We ran PBEsol on Ca2 F2 Li2 Se1 Te1 (space group P4mm, #99) and found that its single-crystal elastic constant C33 is 77.25 GPa, its single-crystal elastic constant C44 is 29.28 GPa, its Poisson's ratio (Voigt–Reuss–Hill average) is 0.255, its polycrystalline longitudinal sound velocity is 4.783 km/s, its polycrystalline shear wave velocity is 2.742 km/s and its elastic Debye temperature θ_D is 346.1 K.
When barium orthosilicate (Ba2SiO4) (space group Fddd, #70) is calculated with r2SCAN, the atomic volume is 17.5 A^3/atom. As measured, Ba2SiO4 (Pnma) has a volume of 15.84 Å³/atom (diffraction).
We ran HSE06 on copper(I) nitrate (CuNO3) (space group R-3c, #167) and found that its theoretical E_g (direct) is 2.059 eV and its hole eff. mass (directional harmonic avg.) is 3.241 mₑ.
When Ga2AlP3 (space group P3m1) (-1% biaxial strain in the (0001) plane) is calculated with PBEsol+D3(BJ), the atomic volume is 19.8 A^3/atom.
We ran PBE0 on CdZnSi2As4 (space group I-4) (+1% biaxial strain in the (100) plane) and found that its theoretical energy gap is 2.25 eV.
We ran r²SCAN+D3(BJ)-ATM on strontium magnesium platinum germanide (SrMgPtGe2) (space group I-4m2, #119) (+1.5% biaxial strain in the (001) plane) and found that its electronic density of states near the Fermi level (within about 0.2 eV) is 0.329 states/eV per atom, its E_strained − E_unstrained is 3.901 meV atom⁻¹ and its avg. in-plane stress (+ = tension) is 1.891 GPa.
We ran r2SCAN on ordered Mg0.6Zn0.4Se (space group I-4m2, #119) and found that its ε(0) is 7.8.
We ran r2SCAN on Sn2HfGeN4 (space group Cm) and found that its atomic volume is 15.4 A^3/atom.
We ran r²SCAN+rVV10 on zirconium vanadium selenide (ZrVSe4) (space group C2/m, #12) and found that its average distance from the V site to its 6 nearest neighbors is 2.550 Å.
We ran LDA (VWN) on ZrTaNb2 (space group Fm-3m) and found that its electronic density of states near the Fermi level (within about 0.2 eV) is 1.768 states/eV per atom and its mean magnitude of the group velocity on the Fermi surface is 4.333 10⁵ m/s.
When BTe (space group Fmm2) is calculated with LDA (remark: without LO-TO splitting), the highest Γ-point phonon frequency is 960 1/cm.
When Ca2CuAuGa (space group Cm) is calculated with LDA, the electronic density of states near the Fermi level (within about 0.4 eV) is 0.514 states/eV per atom.